First-principles data

* cubic Zr₂C: PET-OMat-S (machine-learned potential) mean atomic volume 17.3 Å^3/atom
* Ti₂WGe₂ in P4/mbm, #127: DFT (PBEsol) mean atomic volume 15.2 Å^3/atom
* La₅TlSe₄ in I4/m, #87: DFT (PBEsol) mean atomic volume 28.6 Å^3/atom
* ordered Cd₀.₂₅Zn₀.₇₅Te in Pmm2, #25: HSE06 hybrid DFT mean atomic volume 30.5 Å^3/atom
* Hf12IrPt3 in Fm-3: r2SCAN meta-GGA mean atomic volume 19.3 Å^3/atom
* PtNiZn₃ in C2/c, #15: MACE-MPA-0 (machine-learned potential) mean atomic volume 13.6 Å^3/atom
* GaS in Cmcm, #63: PET-OMat-S+D3(BJ) (machine-learned potential) mean atomic volume 21.5 Å^3/atom; vs lab value: GaS (P63/mmc): volume 21.57 Å³/atom (diffraction)
* Ga₂SeTe₂ in Cc, #9: r2SCAN meta-GGA mean atomic volume 30.3 Å^3/atom
* Cr₂Pd₃Pt₅ in Pm, #6: mBEEF (remark: not the ground state) mean atomic volume 14.5 Å^3/atom
* CaBi₂O₆ in P3̄1m, #162: DFT-LDA mean atomic volume 14.5 Å^3/atom
* ZnSe in Pmmn, #59: r2SCAN meta-GGA mean atomic volume 24.6 Å^3/atom; vs lab value: ZnSe (F-43m): volume 22.55 Å³/atom (diffraction)
* ordered In₀.₆Al₀.₄P in Cm, #8: PET-MAD-S 1.6 (machine-learned potential) mean atomic volume 23.5 Å^3/atom
* LaAu₂ZnAl in F222, #22: optB88-vdW (remark: doubtful: it relaxed to a cell whose proportions differ from the given one's by over 8%) mean atomic volume 21.3 Å^3/atom
* Sc4SbP2S in Cmmm: r2SCAN meta-GGA mean atomic volume 20.1 Å^3/atom
* Ag2Al6As3PTe4 in Fmm2: DFT (PBEsol) mean atomic volume 25.8 Å^3/atom
* Zn3CuO4 in Pm-3m: vdW-DF-C09 mean atomic volume 9.5 Å^3/atom
* CaSb₂O₄ in C2/m, #12: r2SCAN meta-GGA (remark: doubtful: it relaxed to a cell whose proportions differ from the given one's by over 8%) mean atomic volume 16.8 Å^3/atom
* delta′-NbN: HSE06 hybrid DFT mean atomic volume 10.4 Å^3/atom; vs lab value: volume 10.55 Å³/atom (diffraction)
* Ta₅W₄Ru in P4/mmm, #123: SevenNet-0 (machine-learned potential) mean atomic volume 16.9 Å^3/atom
* Hf₅NbRu₆ in Immm, #71: PET-MAD-S 1.6 (machine-learned potential) mean atomic volume 16.8 Å^3/atom
* Sc₈Co₆GaGe in I4/mmm, #139: DFT (PBEsol) mean atomic volume 15.5 Å^3/atom
* Cs₂PdH₄ in I4/mmm, #139: r2SCAN meta-GGA mean atomic volume 24.8 Å^3/atom
* CoNiIr₂ in P4/mmm, #123: PET-OMat-S (machine-learned potential) mean atomic volume 12.7 Å^3/atom
* ordered Sr₂InAu₃Sn₀.₅Ge₃.₅ in I4̄2m, #121: r2SCAN meta-GGA mean atomic volume 22.5 Å^3/atom
* LaAc in P4/mmm: DFT (PBEsol) mean atomic volume 37.7 Å^3/atom
* YInSeS₂ in Cm, #8: r2SCAN+D3(BJ) mean atomic volume 26.3 Å^3/atom
* AgIr2Cu21 in P2/m: DFT (PBEsol) mean atomic volume 11.8 Å^3/atom
* Zr₃Cu₄Al₂ in C2/m, #12: DFT (PBEsol) mean atomic volume 16.1 Å^3/atom
* CaPbMo₂O₈ in I4̄, #82: PET-OMat-S (machine-learned potential) mean atomic volume 14.5 Å^3/atom
* Cd2HgC3N6 in C2/m: SCAN+rVV10 mean atomic volume 13.3 Å^3/atom
* NbPd₂ in Immm, #71: r2SCAN meta-GGA mean atomic volume 15.6 Å^3/atom
* Sc2Se3 in P-3m1: rev-vdW-DF2 mean atomic volume 24.3 Å^3/atom